Formula, Space group, Case, experiment, Theory, Remark, Result
AlMoTi₂, Fm3̄m, -, -, PET-OMAD-S (machine-learned potential), -, formation energy -0.3 eV atom⁻¹
AlCuIr₂, Fm3̄m, -, -, HSE06, -, K0 251 GPa
Al₂Ag₂STe₃, C2, -, -, HSE06, -, calculated band-gap energy 2.1 eV
HgMg₃S₂Se₂, R3m, -, -, r²SCAN, -, orientationally averaged effective hole mass (harmonic average) 0.449 mₑ
defect chalcopyrite Ga₂MnSe₄, -, -, -, PET-OMat-S (machine-learned potential), -, formation energy -0.6 eV atom⁻¹
InHf₄ZnC₂, P6̄m2, keeping the MgHf₄InC₂ lattice, -, GGA-PBEsol, -, density of states within about 0.2 eV of the Fermi energy 0.503 states/eV per atom
Li₃Cs₂At₅, C2/m, +1.2% (100) biaxial strain, -, HSE06, -, distance from At to its farthest first-shell neighbor 2.872 angstrom; (100) out-of-plane strain -1.111 %
Ta₂PbO₆, P4/mmm, -, -, r²SCAN, -, lattice constant a 3.945 angstrom; lattice parameter c 8.009 angstrom; theoretical density 8.859 g/cm³; mean distance to the closest neighbouring atom 2.054 angstrom; minimum distance from Pb to its nearest neighbors 2.748 angstrom; distance from Pb to its farthest first-shell neighbor 2.790 angstrom
SnMnF₆, P1̄, -, -, GGA-PBEsol, -, net magnetic moment μ 0.0 μB per atom
Ta2VGeSi5, C2, -, -, r²SCAN, -, mean V-site bond distance (CN = 10) 2.656 angstrom
Cu₂AuSbS₄, I4̄2m, -2% [001] uniaxial strain, -, GGA-PBEsol, without LO-TO splitting, highest-frequency Γ mode without LO–TO splitting 309 1/cm
W4S5Se3, P3m1, at 0.5 GPa, -, r2SCAN+D3(BJ), -, lattice constant a 3.209 angstrom; lattice parameter c 25.13 angstrom; theoretical density 8.392 g/cm³; mean distance to the closest neighbouring atom 2.445 angstrom; minimum distance from Se to its nearest neighbors 2.511 angstrom; distance from Se to its farthest first-shell neighbor 2.517 angstrom
AlIn₃P₂Sb₂, Pmm2, -, -, r2SCAN+SOC, -, me* 0.06 mₑ
Al₂S₂IBr, Cm, +3.6% shear deformation between [010] and [100], -, r2SCAN+D3(BJ), -, E(ε) − E(0) 1.026 meV/atom; shearing stress (τ) 0.320 GPa
rock-salt ScSe, Fm-3m, -2% biaxial strain in the (001) plane, -, HSE06, -, density of states within about 0.2 eV of the Fermi energy 0.458 states/eV per atom; mean Fermi speed 8.539 10⁵ m/s; E(ε) − E(0) 12.88 meV/atom; half-trace of the in-plane stress tensor (compression negative) -5.402 GPa
PdNiBa₂O₆, P3̄m1, -, -, GGA-PBEsol, -, formation energy -1.7 eV atom⁻¹
Cd₄MgSe₅, R3m, -, -, PET-MAD-S 1.6 (machine-learned potential), without LO-TO splitting, highest-frequency Γ mode without LO–TO splitting 308 1/cm
V₂CSn MAX phase, P6₃/mmc, -, -, MS1, -, calculated band-gap energy 0.0 eV
LuB₂C₂, P4/mbm, -, volume 9.76 Å³/atom (diffraction), MS-B86bl, -, mean atomic volume 10 A^3/atom
Ga₇N₂P₂As₃, R3m, "biaxially strained by +1.5% in the (0001) plane, cell otherwise fixed", -, GGA-PBEsol, without LO-TO splitting, highest-frequency Γ mode without LO–TO splitting 569 1/cm
TlCaSCl, R3m, -, -, HSE06, -, calculated minimum direct energy gap 3.849 eV
AgYO, P4/nmm, keeping the LaAgO lattice, -, r²SCAN, -, lowest zone-centre optic mode frequency (negative when imaginary) 11.27 1/cm
Al₂GaAs₃, C222₁, -, -, r²SCAN, doubtful, me* 0.35 mₑ
MoPt2-type Pt₂V, -, -1% (001) biaxial strain, -, MEAM (force field), without LO-TO splitting, highest-frequency Γ mode without LO–TO splitting 256 1/cm